Simulation summary

## InAlO3 in R3c
DFT (PBEsol) results
lowest optical phonon at the zone centre (negative if imaginary): 144.9 cm⁻¹
mean electronic relative permittivity: 4.213

## Al2NP in R-3m
revPBE results
density of states within about 0.2 eV of the Fermi level: 0.199 states/eV per atom
mean Fermi velocity: 8.005 10⁵ m/s

## CdHgZnTe3 in Imm2, (010) surface, 11.4 Å film
DFT (PBE) results
calculated band gap: 0.90 eV

## NbS2, neutral S monovacancy (V_{S}) in a sheet, 36-atom cell
DFT (PBE) results
height between the outermost atoms: 3.188 Å
mean outward shift of the defect site's first shell of neighbours: 0.251 Å
largest shift of a host atom: 0.615 Å

## GeO6SnZn2 in R3, Ga at the Ge position (Ga_{Ge}), 1 in 4
PBEsol+D3(BJ) results
calculated widest gap near the Fermi level: 1.494 eV
calculated gap between filled and empty levels: 0.000 eV

## RbK2TaO8 in I-4
mBJ results
electron effective mass: 5.63 m_e

## In2AlN3 in Imm2, (010) surface, 5.1 Å film
PET-OMat-S (machine-learned potential) results
surface energy: 1.52 J/m2

## BeCdP4Sn2 in I-4, (100) slab, 14.2 Å film
HSE06@PBE results
calculated smallest direct gap: 0.720 eV

## B2TaTi in R-3m, (10-10) slab, 5.6 Å film
AM05 results
calculated band gap: 0.00 eV

## NbS2Se2W in P-6m2, I at the S position (I_{S}), 1 in 8
PBE+D3(BJ) results
substitution energy: 1.46 eV

## HfNb2TiSi4 in R3m, neutral Hf vacancy, 32-atom cell
LAK results
density of states within about 0.4 eV of the Fermi level: 0.505 states/eV per atom

## Fe2PtPd in I4/mmm, (100) surface, 3.8 Å film
PET-OMat-S (machine-learned potential) results
surface energy: 1.92 J/m2

## Hf2N3Ti in Immm
DFT (LDA) results
remark: doubtful: it includes the strain energy of another functional's geometry
formation energy: -2.12 eV/atom

## Mo2S3Se in P3m1
rSCAN results
calculated widest gap near the Fermi level: 0.775 eV
calculated gap between filled and empty levels: 0.775 eV
observed: Mo2S3Se (alloy, P63/mmc): optical gap = 1.79 eV (1 layer, photoluminescence)

## InN2Sc in P4/mmm, Ge at the N position (Ge_{N}) (next to 2 In and 4 Sc), 1 in 16
DFT (PBEsol) results
substitution energy: 5.54 eV

## GaIn3P4 in Cm
MACE-MPA-0 (machine-learned potential) results
volume: 25.3 Å³/atom

## MoAg in P21/m, (010) surface, 8.2 Å film
DFT (PBEsol) results
mean distance to the nearest neighbour: 2.511 Å
distance between the film's outermost nuclei: 6.412 Å
shortest distance between two atoms: 2.330 Å

## CdPb4Te5 in I4/m, (110) slab, 21.2 Å film
DFT (r2SCAN) results
surface energy: 0.27 J/m2

## hcp Pd, (10-10) slab, 11.8 Å film
DFT (PBE) results
density of states within about 0.2 eV of the Fermi level: 2.083 states/eV per atom

## wurtzite InSb in P63mc, (10-10) surface, 11.9 Å film
PET-MAD-S 1.6 (machine-learned potential) results
surface energy: 0.40 J/m2

## Ge5Si3Sn2 in Cm, Sb at the Ge position (Sb_{Ge}) (site 2 of 5), 1 in 15
DFT (r2SCAN) results
remark: doubtful
substitution energy: 0.63 eV

## BiBr2Cl2Li in Cmmm, isolated sheet, 5 layers
PBE0@PBE results
electron affinity: 3.58 eV

## Ge2PdPt in Pmn21
DFT (r2SCAN) results
volume: 16.3 Å³/atom

## Mo2S3Se3W in Cm, isolated sheet, 1 layer
rev-vdW-DF2 results
remark: doubtful
electron affinity: 3.72 eV

## BSb, neutral B monovacancy (V_{B}) in a sheet, 32-atom cell, B-rich
DFT (PBEsol) results
formation energy: 0.77 eV

## GeSi in R-3m, neutral Si-on-Ge antisite defect (Si_{Ge}), 64-atom cell
DFT (PBEsol) results
calculated widest gap near the Fermi level: 0.328 eV
calculated gap between filled and empty levels: 0.328 eV
observed: Si0.5Ge0.5 (alloy, amorphous): optical gap = 1.43 eV (film, hydrogenated a-Si,Ge:H, about 50 at.% Ge, magnetron sputtered, Tauc plot)

## BaO6PbTi2 in Amm2
MACE-MPA-0 (machine-learned potential) results
volume: 13.3 Å³/atom

## 1T-Te2Ti in P-3m1, isolated sheet, 5 layers
DFT (LDA) results
work function: 5.11 eV
observed: Te2Ti (1T-CdI2 type, P-3m1): work function = 5.5 eV ((001) face, very-low-energy electron diffraction)

## Na3N in P6/mmm, O substituting for N, 8.33% O
DFT (PBEsol) results
density of states within about 0.4 eV of the Fermi level: 0.091 states/eV per atom

## α-N4Si3 in P31c, neutral interstitial H atom (H_{i}), 28-atom cell, Si-rich
DFT (r2SCAN) results
remark: doubtful: it includes the strain energy of another functional's geometry
formation energy: 4.42 eV

## Ga2SSe, neutral S monovacancy (V_{S}) in a sheet, 32-atom cell
DFT (PBE) results
calculated widest gap near the Fermi level: 1.035 eV
calculated gap between filled and empty levels: 1.035 eV

## Mo2NbO10V in P4mm
DFT (PBE) results
largest spin moment on one atom: 0.378 μB